When GeO2 (P42/mnm) is measured, the volume is 9.21 Å³/atom (diffraction). According to GGA-PBEsol, rutile GeO2 in P42/mnm (started as Pnnm) has an average volume per atom of 9.4 Å³ per atom. As measured, V (Im-3m) at ambient pressure has a volume of 13.88 Å³/atom (diffraction). According to GGA-PBEsol, V in Im-3m (at 6 GPa) has an average volume per atom of 12.6 Å³ per atom. As measured, SrS (Fm-3m) at ambient pressure has a volume of 27.27 Å³/atom (diffraction). According to GGA-PBEsol, rock-salt SrS in Fm-3m (at 1 GPa) has an average volume per atom of 26.2 Å³ per atom. According to PET-OMat-S (machine-learned potential), trigonal TiMoN in P3m1 has an average volume per atom of 12.3 Å³ per atom. According to GGA-PBEsol, trigonal MgZnSSe in P3m1 (-1.5% (0001) biaxial strain) has an average volume per atom of 22.0 Å³ per atom. According to GGA-PBEsol, trigonal InAl2P2As in P3m1 has an average volume per atom of 22.8 Å³ per atom. At the PET-OMAD-S (machine-learned potential) level, zinc-blende beryllium monosulfide (at 3 GPa) shows an average volume per atom of 13.7 Å³ per atom. According to TPSS, trigonal TiSiC2 in P3m1 has an average volume per atom of 11.7 Å³ per atom. According to GGA-PBEsol, trigonal ordered Sc0.5In0.5N in P3m1 has an average volume per atom of 14.8 Å³ per atom. Experiment gives Ta (Im-3m) a volume of 18.06 Å³/atom (diffraction). According to GGA-PBEsol, cubic elemental tantalum in Im-3m has an average volume per atom of 17.7 Å³ per atom. Experiment gives Tl (P63/mmc) a volume of 28.04 Å³/atom (5 K, diffraction). At the r²SCAN level, Tl in P63/mmc shows an average volume per atom of 30.3 Å³ per atom. At the MS2 level, tetragonal ordered Al0.5Ga0.5P in P-4m2 shows an average volume per atom of 20.6 Å³ per atom. According to GGA-PBEsol, cubic NbTiMo2 in Fm-3m has an average volume per atom of 15.8 Å³ per atom. Experimentally, CaO (Fm-3m) has a volume of 13.92 Å³/atom (300 K, diffraction). At the GGA-PBEsol level, rock-salt CaO in Fm-3m shows an average volume per atom of 13.6 Å³ per atom. At the MEAM (force field) level, cubic PtCu3 in Pm-3m (uniaxial strain ε = +2.4% along [001]) shows an average volume per atom of 12.8 Å³ per atom. According to MACE-MPA-0 (machine-learned potential), cubic AgNi2Sn in Fm-3m has an average volume per atom of 14.7 Å³ per atom. According to DFT-LDA, tetragonal SrRh2P2 in I4/mmm has an average volume per atom of 17.5 Å³ per atom. According to GGA-PBEsol, zinc-blende aluminum monophosphide (-1% (001) biaxial strain) has an average volume per atom of 20.3 Å³ per atom. At the GGA-PBE level, tetragonal ordered Cd0.5Hg0.5Se in P-4m2 shows an average volume per atom of 30.2 Å³ per atom. Experimentally, Ge (Fd-3m) has a volume of 22.63 Å³/atom (298 K, diffraction). According to rSCAN, diamond-cubic Ge in Fd-3m has an average volume per atom of 22.9 Å³ per atom. As measured, Ag2O (Pn-3m) has a volume of 17.98 Å³/atom (diffraction). At the RPBE level, anti-CdI2-type disilver oxide shows an average volume per atom of 15.6 Å³ per atom. Experiment gives unstrained GaAs (F-43m) a volume of 22.59 Å³/atom (diffraction). At the r²SCAN level, gallium monoarsenide (uniaxial strain ε = -0.5% along [110]) shows an average volume per atom of 22.7 Å³ per atom. According to r²SCAN, hexagonal ordered Hf0.25Zr0.75N in P-6m2 has an average volume per atom of 11.9 Å³ per atom. When Al (Fm-3m) is measured, the volume is 16.41 Å³/atom (diffraction). According to r²SCAN, aluminium has an average volume per atom of 15.9 Å³ per atom.